Formula & Space group & expt. & Theory & Result \\
\hline
galena (lead sulfide) & - & shear modulus 32.6 GPa (galena, isotropic mean value for mineral), Young's modulus 83.3 GPa (galena, isotropic mean value for mineral), Poisson's ratio 0.27 (polycrystal, PECS sintered), C11 127 GPa (rock salt, 300 K), C12 29.8 GPa (galena, single crystal, 298 K) & rev-vdW-DF2 & polycrystalline shear modulus G 31.6 GPa; polycrystalline Young's modulus E 80.0 GPa; Poisson's ratio (polycrystalline average) 0.265; elastic constant C11 140 GPa; elastic constant C12 14.9 GPa; elastic constant C13 14.9 GPa \\
beryllium & #194 & shear modulus 150 GPa (polycrystal), Young's modulus 290 GPa (hcp, 298 K), Poisson's ratio 0.05 (293 K), C11 292.3 GPa (hcp, single crystal), C12 27.7 GPa (hexagonal, single crystal, 150 K), C13 14 GPa (hcp, single crystal, 298 K) & optB88-vdW & polycrystalline shear modulus G 155 GPa; polycrystalline Young's modulus E 327 GPa; Poisson's ratio (polycrystalline average) 0.0508; elastic constant C11 302 GPa; elastic constant C12 23.6 GPa; elastic constant C13 17.0 GPa \\
wurtzite ZnS & P63mc & shear modulus 33.3 GPa (single crystal), Young's modulus 87.3 GPa (single crystal), Poisson's ratio 0.31 (single crystal), C11 131.2 GPa, C12 66.3 GPa, C13 50.9 GPa & optB88-vdW & polycrystalline shear modulus G 32.0 GPa; polycrystalline Young's modulus E 83.5 GPa; Poisson's ratio (polycrystalline average) 0.304; elastic constant C11 117 GPa; elastic constant C12 54.4 GPa; elastic constant C13 39.9 GPa \\
cubic sodium chlorate & - & shear modulus 13.56 GPa (cubic, 298 K, Hill average of single-crystal constants, resonance), Poisson's ratio 0.271 (cubic, 298 K, Hill average of single-crystal constants, ultrasonic pulse), C11 49 GPa (single crystal, diffuse X-ray scattering), C12 21.6 GPa (77 K, ultrasonic pulse superposition) & vdW-DF-cx & polycrystalline shear modulus G 14.0 GPa; polycrystalline Young's modulus E 35.3 GPa; Poisson's ratio (polycrystalline average) 0.261; elastic constant C11 49.2 GPa; elastic constant C12 12.3 GPa; elastic constant C13 12.3 GPa \\
zincblende aluminum phosphide & - & - & PBEsol & polycrystalline shear modulus G 45.7 GPa; polycrystalline Young's modulus E 117 GPa; Poisson's ratio (polycrystalline average) 0.276; elastic constant C11 128 GPa; elastic constant C12 66.2 GPa; elastic constant C13 66.2 GPa \\
cubic RbBH4 & F-43m & - & HSE06+D3 & polycrystalline shear modulus G 9.08 GPa; polycrystalline Young's modulus E 22.8 GPa; Poisson's ratio (polycrystalline average) 0.257; elastic constant C11 40.3 GPa; elastic constant C12 3.4 GPa; elastic constant C13 3.4 GPa \\
monoclinic ZrO2 & P21/c & shear modulus 97 GPa (baddeleyite), Young's modulus 241 GPa (monoclinic), Poisson's ratio 0.3 (monoclinic, ceramic) & r²SCAN & polycrystalline shear modulus G 91.6 GPa; polycrystalline Young's modulus E 237 GPa; Poisson's ratio (polycrystalline average) 0.292; elastic constant C11 320 GPa; elastic constant C12 175 GPa; elastic constant C13 88.5 GPa \\
CrLiGe₂O₆ pyroxene & - & - & r2SCAN+D3 & polycrystalline shear modulus G 64.6 GPa; polycrystalline Young's modulus E 163 GPa; Poisson's ratio (polycrystalline average) 0.262; elastic constant C11 210 GPa; elastic constant C12 88.1 GPa; elastic constant C13 73.9 GPa \\
YAG (Y3Al5O12) & Ia-3d & shear modulus 115.7 GPa (ceramic), Young's modulus 283 GPa (garnet), Poisson's ratio 0.252, C11 334 GPa (295 K), C12 110.7 GPa (ultrasonic velocities) & BEEF-vdW & polycrystalline shear modulus G 104 GPa; polycrystalline Young's modulus E 259 GPa; Poisson's ratio (polycrystalline average) 0.243; elastic constant C11 301 GPa; elastic constant C12 100 GPa; elastic constant C13 100 GPa \\
cesium manganese bromide & #194 & - & r2SCAN+D4 & polycrystalline shear modulus G 7.82 GPa; polycrystalline Young's modulus E 20.3 GPa; Poisson's ratio (polycrystalline average) 0.297; elastic constant C11 30.6 GPa; elastic constant C12 10.5 GPa; elastic constant C13 6.3 GPa \\
tetragonal thallium indium diselenide & #140 & C11 42.11 GPa (single crystal, ultrasonic pulse-echo overlap), C12 12.59 GPa (single crystal, ultrasonic pulse-echo overlap), C13 8.93 GPa (single crystal, ultrasonic pulse-echo overlap) & rVV10 & polycrystalline shear modulus G 13.4 GPa; polycrystalline Young's modulus E 35.0 GPa; Poisson's ratio (polycrystalline average) 0.302; elastic constant C11 44.1 GPa; elastic constant C12 19.2 GPa; elastic constant C13 17.6 GPa \\
alpha-calcium & - & shear modulus 7.38 GPa (348 K), Young's modulus 19.61 GPa (298 K), Poisson's ratio 0.31 (fcc, polycrystal), C11 28 GPa, C12 16 GPa (single crystal) & vdW-DF2 & polycrystalline shear modulus G 6.22 GPa; polycrystalline Young's modulus E 16.7 GPa; Poisson's ratio (polycrystalline average) 0.340; elastic constant C11 21.8 GPa; elastic constant C12 15.1 GPa; elastic constant C13 15.1 GPa \\
GdCOB & #8 & - & optB88-vdW & polycrystalline shear modulus G 42.1 GPa; polycrystalline Young's modulus E 111 GPa; Poisson's ratio (polycrystalline average) 0.322; elastic constant C11 169 GPa; elastic constant C12 67.5 GPa; elastic constant C13 83.1 GPa \\
BeAlSiO4(OH) & P21/c & - & PBE0 & polycrystalline shear modulus G 99.8 GPa; polycrystalline Young's modulus E 247 GPa; Poisson's ratio (polycrystalline average) 0.238; elastic constant C11 292 GPa; elastic constant C12 86.1 GPa; elastic constant C13 104 GPa \\
platinum & #225 & shear modulus 60.8 GPa (fcc (A1)), Young's modulus 168 GPa (293 K), Poisson's ratio 0.396, C11 346.7 GPa (single crystal, 300 K), C12 250.7 GPa (cubic, single crystal) & LDA & polycrystalline shear modulus G 66.6 GPa; polycrystalline Young's modulus E 186 GPa; Poisson's ratio (polycrystalline average) 0.399; elastic constant C11 380 GPa; elastic constant C12 272 GPa; elastic constant C13 272 GPa \\
rutile titanium dioxide & - & shear modulus 113.6 GPa (rutile, 298 K), Young's modulus 283 GPa (rutile, ceramic), Poisson's ratio 0.28 (296 K, purity 99.6%, sample density 4.01 g/cm3), C11 269 GPa, C12 175 GPa (single crystal, 300 K), C13 149 GPa (rutile, single crystal, 293 K) & r2SCAN+D4 & polycrystalline shear modulus G 121 GPa; polycrystalline Young's modulus E 309 GPa; Poisson's ratio (polycrystalline average) 0.283; elastic constant C11 294 GPa; elastic constant C12 204 GPa; elastic constant C13 167 GPa \\
orthorhombic perovskite OsNaO₃ & - & - & LAK & polycrystalline shear modulus G 99.4 GPa; polycrystalline Young's modulus E 250 GPa; Poisson's ratio (polycrystalline average) 0.258; elastic constant C11 310 GPa; elastic constant C12 79.1 GPa; elastic constant C13 154 GPa \\
boron carbide & #8 & B4C (B4C type, R-3m): Poisson's ratio 0.207; B4C (R-3m): shear modulus 188 GPa (ceramic, hot pressed), Young's modulus 448 GPa (293 K) & PBE0 & polycrystalline shear modulus G 215 GPa; polycrystalline Young's modulus E 502 GPa; Poisson's ratio (polycrystalline average) 0.168 \\
tetragonal Pb₂CsBr₅ & - & - & PBE+D3 & polycrystalline shear modulus G 9.61 GPa; polycrystalline Young's modulus E 24.0 GPa; Poisson's ratio (polycrystalline average) 0.250; elastic constant C11 34.6 GPa; elastic constant C12 20.5 GPa; elastic constant C13 8.6 GPa \\
IrAs3 & Im-3 & - & HSEsol & polycrystalline shear modulus G 105 GPa; polycrystalline Young's modulus E 259 GPa; Poisson's ratio (polycrystalline average) 0.232; elastic constant C11 313 GPa; elastic constant C12 85.1 GPa; elastic constant C13 85.1 GPa \\
BeTe & F-43m & BeTe (F-43m): C11 89 GPa (film, Raman frequencies of folded acoustic phonons) & BEEF-vdW & polycrystalline shear modulus G 40.3 GPa; polycrystalline Young's modulus E 97.7 GPa; Poisson's ratio (polycrystalline average) 0.212; elastic constant C11 97.2 GPa; elastic constant C12 36.3 GPa; elastic constant C13 36.3 GPa \\
forsterite (magnesium orthosilicate) & #62 & shear modulus 81.08 GPa (olivine, single crystal, 298 K, Hill average from single-crystal elastic constants, ultrasonic pulse), Young's modulus 201 GPa (orthorhombic, polycrystal, 293 K, isotropic average from single-crystal data), Poisson's ratio 0.242 (forsterite) & rVV10 & polycrystalline shear modulus G 76.0 GPa; polycrystalline Young's modulus E 189 GPa; Poisson's ratio (polycrystalline average) 0.243; elastic constant C11 190 GPa; elastic constant C12 69.4 GPa; elastic constant C13 64.6 GPa \\
Be2SiO4 & R-3 & shear modulus 98.9 GPa (isotropic average of measured elastic constants), C11 341.9 GPa, C12 148 GPa (phenacite, single crystal, 298 K), C13 136 GPa (phenacite, single crystal, 298 K) & LAK & polycrystalline shear modulus G 107 GPa; polycrystalline Young's modulus E 270 GPa; Poisson's ratio (polycrystalline average) 0.264; elastic constant C11 337 GPa; elastic constant C12 139 GPa; elastic constant C13 88.9 GPa \\
alpha-ferric oxide & - & shear modulus 91 GPa (hematite, 298 K), Young's modulus 200 GPa (hematite, approximate), Poisson's ratio 0.27 (hematite, approximate), C11 355.9 GPa (single crystal, 298 K, ultrasonic) & rVV10 & polycrystalline shear modulus G 68.2 GPa; polycrystalline Young's modulus E 180 GPa; Poisson's ratio (polycrystalline average) 0.322; elastic constant C11 278 GPa; elastic constant C12 133 GPa; elastic constant C13 111 GPa \\